Computed values

We ran DFT-LDA on zinc-blende BAs and found that its computed minimum direct band gap is 3.303 eV. In experiments on it, the smallest direct gap is 4.12 eV (zinc blende, 300 K, spectroscopic ellipsometry).

When TiO2 [Fd-3m] is calculated with HSE06 hybrid DFT, the computed minimum direct band gap is 4.615 eV. In the lab, TiO2 (anatase, I41/amd) shows a smallest direct gap of 3.98 eV (experiment quoted from earlier work).

When In7Te10 [R32, No. 155] (+1.2% biaxial strain in the (11-20) plane) is calculated with DFT (PBEsol), the computed minimum direct band gap is 0.884 eV.

When InGa5N6 [Cm, No. 8] (+3% uniaxial strain along [001]) is calculated with GLLB-SC, the computed minimum direct band gap is 1.946 eV.

When NaBiSe2 [R-3m] (on the lattice of AgBiSe2) is calculated with PBE+D3(BJ), the computed minimum direct band gap is 0.967 eV.

When vacancy-ordered double perovskite Cs2SnCl6 [Fm-3m, No. 225] (-1% biaxial strain in the (001) plane) is calculated with DFT (PBE), the computed minimum direct band gap is 2.621 eV. When unstrained Cs2SnCl6 (Fm-3m) is measured, the optical gap is 4.89 eV (powder, diffuse reflectance).

We ran HSE06@PBE on ordered ZnS0.75Se0.25 [Pm, No. 6] (+1.5% uniaxial strain along [001]) and found that its computed minimum direct band gap is 2.841 eV.

When GaAl2PAs2 [P3m1, No. 156] (at 1 GPa) is calculated with HSE06@PBE, the computed minimum direct band gap is 2.292 eV.

When a sheet of ZrSSe (+2% biaxial strain in its plane) is calculated with GFN1-xTB (tight binding), the computed minimum direct band gap is 0.813 eV.

We ran PBEsol0 on ordered Al0.5In0.5GaO3 [R3, No. 146] (on the lattice of ScInGa2O6) and found that its computed minimum direct band gap is 4.533 eV.

We ran HSE06@PBE on Cs4As3Cl3 [Cm, No. 8] (+1% biaxial strain in the (001) plane) and found that its computed minimum direct band gap is 1.030 eV.

When cubic double perovskite Ba2MgWO6 (+1.6% biaxial strain in the (001) plane) is calculated with HSE06@PBE, the computed minimum direct band gap is 4.723 eV.